Computed values

At the DFT-PBEsol level, Ca3LaRh4Sn8 in Cm shows a mean density of states in a window of roughly ±0.4 eV centred on EF of 0.413 states/eV per atom, a maximum zone-centre phonon frequency ω_max of the modelled cell of 194.6 cm-1 and an energy relative to the composition-weighted average of CaRhSn₂ and LaRhSn₂ in their Cmcm forms of -0.382 meV per atom. At the r2SCAN+SOC level, a V_{Hf}⁰ center in Hf₂Pd₉Sn in P4/mmm, no. 123 (24-atom cell) shows a mean density of states in a window of roughly ±0.4 eV centred on EF of 0.555 states/eV per atom. According to DFT-HSE06, Ba₂Ta₂O₇(110) surface in C2/m, no. 12 (6.2 Å film) has a mean nearest-neighbour (NN) spacing of 1.969 angstrom, an extent of the slab's atomic coordinates along the surface normal of 4.688 angstrom and a shortest nearest-neighbor distance of 1.815 angstrom. At the PBEsol+SOC level, Na₂FeBr₄ in Cmmm, no. 65 shows a max. atomic spin moment ms of 3.488 Bohr magnetons and a largest orbital moment magnitude on any atom of 0.141 Bohr magnetons. According to rVV10+SOC, Cd substituting for Pd in PdSe2 in Pa-3 (1 in 8) has a mean density of states in a window of roughly ±0.4 eV centred on EF of 0.575 states/eV per atom. According to optB88-vdW, a Ti_{Nb}⁰ center in TiNb₂Sb in P4₂/mmc, no. 131 (32-atom cell, from the pure elements) (remark: doubtful: it includes the strain energy of another functional's geometry) has an E_f of -0.23 eV. According to BEEF-vdW, a V_{Te}⁰ center (site 3 of 4) in Zr₂TaNbTe₈ in P3̄m1, no. 164 (36-atom cell) has a mean density of states in a window of roughly ±0.4 eV centred on EF of 0.589 states/eV per atom. At the r2SCAN+D4 level, NaCuF₃(001) surface in Pnma, no. 62 (8.1 Å film) shows a net magnetization of 0.20 Bohr magnetons per atom. At the DFT-r2SCAN level, a Srᵢ⁰ center in SrPd₃Au₂ in P6/mmm, no. 191 (36-atom cell) shows a mean density of states in a window of roughly ±0.4 eV centred on EF of 0.440 states/eV per atom. According to DFT-HSE06, Hf substituting for Ti in Ti2V2GaS8 in Imm2 (1 in 4) (remark: doubtful: the run may have ended in a false, metastable or unconverged electronic or spin state) has a mean density of states in a window of roughly ±0.4 eV centred on EF of 0.040 states/eV per atom, a near-EF spin polarization of -63.87 %, a total spin magnetic moment of the cell of 6 Bohr magnetons and a max. atomic spin moment ms of 2.053 Bohr magnetons. According to r2SCAN+D3(BJ), a P_{Te} center in Hf₃S₃Se₂Te in P3m1, no. 156 (1 in 4) has a mean density of states in a window of roughly ±0.4 eV centred on EF of 0.107 states/eV per atom. At the DFT-PBEsol level, VNi₂ in C2/m, no. 12 shows a mean density of states in a window of roughly ±0.4 eV centred on EF of 0.866 states/eV per atom. At the DFT-PBEsol level, HfIr₂In(100) surface in I4/mmm, no. 139 (4.3 Å film) shows a surface energy σ of 2.09 J/m^2. At the WC level, a Ge_{Sn}⁰ center in Sn₂SiGeO₈ in C2, no. 5 (24-atom cell, from the pure elements) (remark: doubtful: it includes the strain energy of another functional's geometry) shows an E_f of -0.69 eV. At the rVV10 level, RhPCl2 in P3m1 shows a bulk modulus K of 43 GPa. At the DFT-r2SCAN level, Al substituting for Si (site 2 of 3) in SiO2 in C2/m (1 in 12) shows an energy of substitution of 2.79 eV. According to MS1, a Pt_{Ag} center in Pd₄AgZn₅ in P4/mmm, no. 123 (1 in 4) (remark: doubtful: it includes the strain energy of another functional's geometry) has an energy of substitution of -1.05 eV. According to rVV10, Bi substituting for Cu in stannite Cu2CdSnS4 in I-42m (1 in 8) has a calculated largest energy gap near the Fermi level of 0.228 eV and a calculated energy of the lowest unoccupied state relative to the highest occupied state of 0.228 eV. In experiments on undoped Cu2CdSnS4 (tetragonal, I-42m), the band gap is 1.39 eV. At the DFT-r2SCAN level, Sc₃RhNi₂Si₂Ge in Pm, no. 6 shows a mean interatomic distance between germanium and its 9 nearest neighbouring atoms of 2.665 angstrom and a mean interatomic distance between silicon and its 9 nearest neighbouring atoms of 2.587 angstrom. According to sX-LDA, LiN₃(112̄0) surface in R3̄m, no. 166 (6.5 Å film) has an IP of 6.92 eV. According to rVV10, a Sb_{As}⁰ center in Sb₃AsTe₃ in C2/m, no. 12 (42-atom cell) has a mean density of states in a window of roughly ±0.4 eV centred on EF of 0.183 states/eV per atom. According to SCAN+rVV10, a neutral Se vacancy (5-fold site) in Co9Se8 in I4/mmm (34-atom cell) has a mean density of states in a window of roughly ±0.4 eV centred on EF of 0.411 states/eV per atom, a near-EF spin polarization of 32.85 %, a total spin magnetic moment of the cell of 13.1 Bohr magnetons and a max. atomic spin moment ms of 1.408 Bohr magnetons. According to TM, a Si_{Ge} center in Zr₃PdAl₃Ge₂ in P31m, no. 157 (1 in 6) has a mean density of states in a window of roughly ±0.4 eV centred on EF of 0.637 states/eV per atom. At the DFT-PBEsol level, a N_{O} center in La₃BiO in R3̄m, no. 166 (1 in 9) shows an energy of substitution of 2.57 eV. At the HISS+SOC level, Ba₂TeH₂(100) surface in I4/mmm, no. 139 (13.0 Å film) shows a calculated bandgap of 1.02 eV. According to SevenNet-l3i5 (machine-learned potential), Au₆Ag₅Sn(010) surface in C2/m, no. 12 (4.4 Å film) has a surface energy σ of 0.84 J/m^2. According to DFT-r2SCAN, Ca₃YNi₈ in Cm, no. 8 has a mean density of states in a window of roughly ±0.4 eV centred on EF of 0.802 states/eV per atom. According to SevenNet-l3i5 (machine-learned potential), CdSnZnO₃ in P2₁/m, no. 11 (remark: without LO-TO splitting) has a highest Γ-point phonon frequency of 482 cm-1. At the DFT-r2SCAN level, Hf₄AlC₂Se(112̄0) surface in P6̄m2, no. 187 (8.3 Å film) shows a vacuum work function of 3.41 eV. At the HSEsol level, the (101) surface of ZrPd5Zn4 in P4/mmm (11.8 Å film) shows a calculated bandgap of 0.00 eV. According to HISS, a 2D form of 14H polytype of PbI₂ (2 layers) has a calculated bandgap of 3.40 eV. As measured, PbI2 (R-3m) has a band gap of 2.8 eV (film, 2 layers, scanning tunnelling spectroscopy). At the optPBE-vdW level, MgZn₃SeSTe₂ in C2, no. 5 shows an energy relative to the composition-weighted average of MgZn₃Se₂Te₂ and MgZn₃S₂Te₂ in their Pmm2 forms of 0.723 meV per atom.